Q: What does hybrid DFT (HSE06) give for MgCd3O4 [Cmmm]?
A: The calculated Eg (direct) is 1.295 eV.

Task: estimate the DFT (r2SCAN) result for Ba2InO3F [P4/nmm] (+2% biaxial strain in the (001) plane, other dimensions held).
Answer: calculated Eg (direct) 3.190 eV

Task: estimate the DD-r²SCANH+SOC result for Al2GeMgO6 [No. 146].
Answer: calculated Eg (direct) 8.286 eV

Task: estimate the hybrid DFT (HSE06) result for BiSe2Tl [No. 160].
Answer: calculated Eg (direct) 0.848 eV

Task: estimate the DFT-PBEsol result for HNTi [No. 216].
Answer: calculated Eg (direct) 0.437 eV

In experiments on GaN (2H, P63mc) at ambient pressure, the band gap is 3.44 eV (direct).
Task: estimate the evGW@r²SCAN result for GaN [P42/mnm] (at 4 GPa).
Answer: calculated Eg (direct) 3.667 eV

Q: What does EV93 give for PbLa2SnO6 [R3]?
A: The calculated Eg (direct) is 3.150 eV.

Q: What does DD-RSH-CAM give for O8P2SnSr [No. 12]?
A: The calculated Eg (direct) is 8.624 eV.

Measurements on BaHfN2 (P4/nmm) find a smallest direct gap of 2.18 eV (298 K, diffuse reflectance).
Task: estimate the GAM result for BaHfN2 [P4/nmm].
Answer: calculated Eg (direct) 1.520 eV

Task: estimate the hybrid DFT (HSE06) result for Cd2MgS3 [No. 164] (+1.5% biaxial strain in the (0001) plane).
Answer: calculated Eg (direct) 2.516 eV

Task: estimate the DFT-PBEsol result for BBa2HN2 [No. 166].
Answer: calculated Eg (direct) 2.815 eV

Q: What does PBEsol0 give for ordered In0.5Ga0.5S0.5Te0.25Se0.25 [No. 6]?
A: The calculated Eg (direct) is 2.639 eV.